We ran HSE06 hybrid DFT on tetragonal AlNdSrO4 (#107) and found that its formation energy per atom is -3.2 eV atom⁻¹.
We ran r2SCAN+rVV10 on Nb2Pd (Fmmm) and found that its formation energy per atom is -0.2 eV atom⁻¹.
We ran r2SCAN meta-GGA on rhombohedral GaCdSbTe (#160) and found that its formation energy per atom is -0.4 eV atom⁻¹.
We ran r2SCAN meta-GGA on rhombohedral HgPd23Sb12Te12 (#146) and found that its formation energy per atom is -0.4 eV atom⁻¹.
We ran r2SCAN meta-GGA on TmCuW2O8 (P2/c) and found that its formation energy per atom is -2.5 eV atom⁻¹.
When 2H-NbS2 is calculated with r2SCAN+rVV10, the formation energy per atom is -1.2 eV atom⁻¹. When NbS2 (phase not stated) is measured, the formation enthalpy is -356 kJ/mol (298.15 K).
We ran r2SCAN meta-GGA on orthorhombic Ta3TiSi2 (#42) and found that its formation energy per atom is -0.7 eV atom⁻¹.
When orthorhombic Ca2Si (Pnma) is calculated with r2SCAN+rVV10, the formation energy per atom is -0.6 eV atom⁻¹. Measurements on Ca2Si (Pnma) find a formation enthalpy of -168 kJ/mol (powder, 298 K, Knudsen effusion mass spectrometry and microbalance).